How well do first-principles methods describe Lu2Cu(SO4)2(TeO3)2 (P-1)?

### Volume
| source | value | notes |
|---|---|---|
| r2SCAN | 14.05 Å³/atom | calculated |
| r²SCAN+U | 14.05 Å³/atom | calculated |
| r²SCAN+rVV10 | 13.68 Å³/atom | calculated |
| expt. | 13.99 Å³/atom | 298 K, diffraction |